## bismuth telluride (Bi2Te3) (space group C2/m, #12)
HSE06+D3(BJ) results
calculated smallest valence-to-conduction band gap at the same k-point: 0.687 eV
experimental value: Bi2Te3 (R-3m): smallest direct gap = 0.18 eV

## intermetallic Mo2IrRh (space group P4/mmm, #123), (001) in-plane biaxial strain of +0.8%
MS2 results
atomic volume: 14.7 A^3/atom

## intermetallic ScPd2Zn3 (space group P6/mmm, #191)
DFT (LDA) results
calculated bandgap energy: 0.00 eV

## lanthanum chromium nickel oxide (La2CrNiO6) (space group R-3, #148)
PET-OMat-S (machine-learned potential) results
minimum optical phonon frequency ω_min at the Γ point (imaginary modes negative): 58.83 cm⁻¹

## calcium magnesium selenide (CaMg3Se4) (space group Pm-3m, #221)
DFT-r2SCAN results
ρ: 4.037 g/cc
nearest-neighbor distance averaged over all atoms: 2.804 angstrom
unit-cell parameter a: 5.608 angstrom
average distance from Mg to its 6 nearest neighbors: 2.804 angstrom
average distance from Ca to its 6 nearest neighbors: 2.804 angstrom

## intermetallic HfIn2 (space group P4/mmm, #123)
r2SCAN+SOC results
density of states within about 0.4 eV of the Fermi energy: 0.632 states/eV per atom

## TiWS2Se2 (space group P3m1, #156)
r2SCAN+D3(BJ) results
ρ: 6.340 g/cc
nearest-neighbor distance averaged over all atoms: 2.456 angstrom
unit-cell parameter a: 3.308 angstrom
length of lattice vector c: 12.54 angstrom
average of the 6 shortest interatomic distances from the Ti site: 2.473 angstrom

## Mg2Ba2SeS3 (space group Pmm2, #25)
DFT-HSE06 results
calculated bandgap energy: 3.05 eV

## D022 vanadium trialuminide
r2SCAN+SOC results
density of states within about 0.2 eV of the Fermi energy: 0.209 states/eV per atom

## intermetallic MgTiCuZn (space group F-43m, #216), +3% biaxial strain in (110), no Poisson relaxation
DFT-r2SCAN results
density of states within about 0.2 eV of the Fermi energy: 0.524 states/eV per atom
mean Fermi speed: 4.256 10⁵ m/s
E(ε) − E(0): 19.62 meV per atom
average in-plane stress (σxx + σyy)/2 (tensile > 0): 6.408 GPa

## SnCSi6 (space group P-42m, #111)
DFT-r2SCAN results
ρ: 3.327 g/cc
nearest-neighbor distance averaged over all atoms: 2.167 angstrom
unit-cell parameter a: 5.341 angstrom
length of lattice vector c: 5.235 angstrom
average of the 4 shortest interatomic distances from the C site: 2.025 angstrom

## strontium thallium phosphide (SrTl2P2) (space group P6_3/mmc, #194)
DFT (LDA) results
atomic volume: 26.1 A^3/atom

## scheelite SrWO4 (space group I41/a), +1.6% uniaxial strain along [110], other dimensions held
DFT-r2SCAN results
E(ε) − E(0): 1.539 meV per atom
uniaxial stress (tension positive): 2.037 GPa

## silver aluminum selenide (AgAlSe2) (space group P-4m2, #115), +2.4% biaxial strain in (001), no Poisson relaxation
M06-SX results
calculated bandgap energy: 1.84 eV
experimental value: unstrained AgAlSe2 (I-42d): band gap = 2.7 eV (powder, diffuse reflectance)

## In3Ga2AlP6 (space group P3m1)
DFT-PBEsol results
bulk modulus: 74 GPa

## copper molybdenum bromide (Cu2MoBr6) (space group R-3, #148), (0001) in-plane biaxial strain of -2.4%
DFT (LDA) results
net magnetic moment μ: 0.22 μB per atom

## CdSn3O4 (space group Pmm2), on the lattice of MgSn3O4
rVV10 results
remark: without LO-TO splitting
highest phonon wavenumber at q = 0 (without LO–TO splitting): 478 cm⁻¹

## SnGePb6 (space group P3m1, #156)
DFT-r2SCAN results
calculated bandgap energy: 0.00 eV

## TiRuFeGe (space group F-43m), +1.5% uniaxial strain along [001]
DFT-r2SCAN results
E(ε) − E(0): 2.920 meV per atom
uniaxial stress (tension positive): 4.787 GPa

## CGe5Si2 (space group Pmm2)
DFT-r2SCAN results
remark: without LO-TO splitting
highest phonon wavenumber at q = 0 (without LO–TO splitting): 587 cm⁻¹

## MgAuO2 (space group C2/m)
DFT (LDA) results
remark: doubtful: it includes the strain energy of another functional's geometry
E_f: -1.51 eV per atom

## intermetallic TaNbMo2 (space group C2/m, #12)
r2SCAN+D3(BJ)-ATM+SOC results
atomic volume: 16.5 A^3/atom

## ZrPt3Si2 (space group P6/mmm)
PET-OMat-S (machine-learned potential) results
bulk modulus: 186 GPa

## LaYMo2N6 (space group Pm), +1.2% uniaxial strain along [001]
DFT-r2SCAN results
unit-cell parameter a: 5.667 angstrom
unit cell dimension b: 3.758 angstrom
length of lattice vector c: 8.044 angstrom
ρ: 5.162 g/cc
nearest-neighbor distance averaged over all atoms: 1.962 angstrom
min. Y–1NN distance: 2.356 angstrom

## intermetallic MgZr2Sn (space group P4/mmm, #123)
DFT (LDA) results
minimum optical phonon frequency ω_min at the Γ point (imaginary modes negative): 137.3 cm⁻¹

## rubidium potassium thallium chloride (RbKTl2Cl4) (space group P2/m, #10)
r2SCAN+SOC results
atomic volume: 33.4 A^3/atom

## ScRbGeCl6 (space group P312, #149)
DFT-HSE06 results
remark: without LO-TO splitting
highest phonon wavenumber at q = 0 (without LO–TO splitting): 305 cm⁻¹

## B2PAs (space group I-42d, #122), uniaxial strain ∥ [110]: -4.5%
GFN1-xTB (tight binding) results
atomic volume: 12.1 A^3/atom

## alpha-ThSi2-type lanthanum disilicide
DFT-HSE06 results
atomic volume: 21.7 A^3/atom

## LiAlSe2 (space group I-42d)
r2SCAN+D4 results
remark: without LO-TO splitting
highest phonon wavenumber at q = 0 (without LO–TO splitting): 387 cm⁻¹

## indium aluminum arsenide (In3Al2As5) (space group R3m, #160), uniaxial strain ∥ [0001]: +1.5%
MACE-MPA-0 (machine-learned potential) results
minimum optical phonon frequency ω_min at the Γ point (imaginary modes negative): 32.32 cm⁻¹

## intermetallic Ta3Fe (space group P4/mmm, #123)
revTPSS results
density of states within about 0.2 eV of the Fermi energy: 0.686 states/eV per atom
mean Fermi speed: 4.898 10⁵ m/s
degree of spin polarisation around EF: 22.17 %
maximum site-projected spin moment: 1.087 μ_B